First-principles data

Crystal; Symmetry; System; Functional; Remark; Result; observed
BaMg₂As₂; I4/mmm, no. 139; -; B1WC; -; calculated band gap 1.3 eV; -
Ba2AlTaO6; P4/mmm; -; HISS; -; calculated Eg (direct) 3.508 eV; -
Ta₂Nb₂CN; P3m1, no. 156; (0001)-plane biaxial strain: -1%; GGA-PBEsol; without LO-TO splitting; highest optical phonon frequency at Γ 664 cm-1; -
tetragonal lithium indium oxide; -; -; GGA-PBEsol; -; volume 11 Å³ per atom; -
TaW₂MoN₄; Pmm2, no. 25; -; GGA-PBEsol; -; room-temperature resistivity 34 μΩ cm; -
Fe3CoPt2; P4/mmm; -; MGGAC; -; calculated band gap 0.0 eV; -
ZrCuGaAl; Pmmm, no. 47; -; MS1; -; "average DOS within approximately ±0.2 eV of the Fermi level 0.360 states/eV per atom; average band velocity magnitude at EF 5.894 10⁵ m/s"; -
YSbO₄; P2₁/c, no. 14; -; DFT-LDA; -; calculated Eg (direct) 2.246 eV; -
Cd₅Cu; Pmmm, no. 47; -; r²SCAN; -; volume 20 Å³ per atom; -
KTl₂TaO₄; Cm, no. 8; -1.5% biaxial strain in (001), no Poisson relaxation; DD-RSH-CAM; -; calculated band gap 4.6 eV; -
AgNi₇; P4/mmm, no. 123; same cell size and shape as AgCu₇; GGA-PBEsol; -; "average DOS within approximately ±0.2 eV of the Fermi level 1.632 states/eV per atom; spin polarization near the Fermi level -76.48 %; largest atomic spin magnetic moment 0.674 μB"; -
NaNbSe₃; R3̄, no. 148; -; HSE; -; formation energy per atom -0.9 eV per atom; -
CsKBr2; Fm-3m; -; r²SCAN; -; volume 37 Å³ per atom; -
La₃As₂Bi; P3̄m1, no. 164; -; GGA-PBEsol; -; lowest zone-center optical phonon frequency (negative if imaginary) 70.49 cm-1; -
Ba₂HfMnO₆; Fm3̄m, no. 225; -; PBEsol+U; "not the ground state; doubtful"; orientationally averaged effective hole mass (harmonic average) 1.184 m_0; -
ScInSb₂S₆; R3m, no. 160; (0001)-plane biaxial strain: -1.5%; PBE0; -; calculated band gap 1.5 eV; -
CoPt₄Zn; P4/mmm, no. 123; -; r²SCAN; -; "average DOS within approximately ±0.4 eV of the Fermi level 0.636 states/eV per atom; spin polarization near the Fermi level -32.92 %; largest atomic spin magnetic moment 2.253 μB"; -
BaNiAs2; Cmcm; -; DFT-LDA; -; calculated band gap 0.0 eV; -
wurtzite ZnS; P63mc; +2.4% uniaxial strain along [11-20]; MS-PBEl; -; "energy difference ΔE with respect to the unstrained lattice 3.480 meV per atom; σ (uniaxial, tension positive) 2.284 GPa"; -
In₃Al₂As₃Sb₂; R3m, no. 160; -; GGA-PBEsol; -; calculated band gap 0.0 eV; -
W₃Mo₅; Fmmm, no. 69; -; HSE; -; calculated band gap 0.0 eV; -
dititanium nitride (Ti₂N); P3̄m1, no. 164; same cell size and shape as Hf₂N; GGA-PBEsol; -; lowest zone-center optical phonon frequency (negative if imaginary) 192.9 cm-1; -
TaNbPd4; C2/m; -; PET-MAD-S 1.6 (machine-learned potential); -; volume 16 Å³ per atom; -
scheelite-type yttrium arsenate; -; -; MACE-MPA-0 (machine-learned potential); -; "Hill shear modulus 62.30 GPa; aggregate Young's modulus Y (VRH) 163.2 GPa; second-order elastic constant C11 242.6 GPa; second-order elastic constant C12 115.0 GPa; second-order elastic constant C13 94.79 GPa; second-order elastic constant C33 204.4 GPa"; -
ZrPtPdZn; Imm2, no. 44; same cell size and shape as ZrPtNiZn; HSE; -; lowest zone-center optical phonon frequency (negative if imaginary) 105.4 cm-1; -
ε-indium monoselenide; -; +3.38% [11̄00]/[0001] shear strain; DFT-LDA; -; calculated band gap 0.2 eV; unstrained InSe (P-6m2): band gap = 1.31 eV (4 K, near-band-edge photoluminescence peak)
Ni₃Al₂Bi; P6̄m2, no. 187; -; GGA-PBEsol; -; bulk modulus 129 GPa; -
In4Al2NAs5; Pm; -; r²SCAN+SOC; doubtful: it includes the strain energy of another functional's geometry; formation energy per atom -0.3 eV per atom; -
Na₂GaAlO₄; I4̄, no. 82; -; WC; doubtful; orientationally averaged effective hole mass (harmonic average) 2.857 m_0; -
CdZnSn₂O₆; R3, no. 146; -; GGA-PBEsol; -; "orientationally averaged effective hole mass (harmonic average) 2.543 m_0; Hill shear modulus 44.04 GPa; aggregate Young's modulus Y (VRH) 120.2 GPa; second-order elastic constant C11 276.5 GPa; second-order elastic constant C12 143.2 GPa"; -
Zr₄CN₃; R3̄m, no. 166; -; GGA-PBEsol; -; volume 12 Å³ per atom; -
Pb₂Zn₃S₃Se₂; R3m, no. 160; -; r²SCAN; -; formation energy per atom -0.7 eV per atom; -